Simulation summary

Q: What does DFT-r2SCAN give for Na2TeO4 (space group I-42m, no. 121) (remark: without LO-TO splitting)?
A: The ω_max(Γ) is 799 cm⁻¹.

Task: estimate the DFT-r2SCAN result for LaScO3 (space group R-3, no. 148) (in the LaLuO3 lattice) (remark: without LO-TO splitting).
Answer: ω_max(Γ) 541 cm⁻¹

Q: What does DFT (LDA) give for Cu2O (space group Pn-3m) (remark: without LO-TO splitting)?
A: The ω_max(Γ) is 690 cm⁻¹.
When it is measured, the highest zone-centre phonon is 605 cm⁻¹ (cuprite, single crystal, infrared reflectance with Kramers-Kronig transformation).

Q: What does GAM give for chalcopyrite CdGeAs2 (space group I-42d, no. 122) (uniaxial strain ε = +3% along [110]) (remark: without LO-TO splitting)?
A: The ω_max(Γ) is 235 cm⁻¹.
Measurements on CdGeAs2 (I-42d) find a highest zone-centre phonon of 274 cm⁻¹ (at room temperature, by Raman scattering, on a slice of an ingot).

Q: What does DFT-PBEsol give for Li2AuI (space group Fm-3m) (remark: without LO-TO splitting)?
A: The ω_max(Γ) is 217 cm⁻¹.

Q: What does SevenNet-0 (machine-learned potential) give for C49 TiSi2 (space group Cmcm) (remark: without LO-TO splitting)?
A: The ω_max(Γ) is 343 cm⁻¹.

Q: What does PET-OMAD-S (machine-learned potential) give for W2GeSi3 (space group P4/nmm, no. 129) (remark: without LO-TO splitting)?
A: The ω_max(Γ) is 419 cm⁻¹.

Task: estimate the DFT-PBEsol result for SrCaMgAsSb (space group Cmc21) (remark: without LO-TO splitting).
Answer: ω_max(Γ) 271 cm⁻¹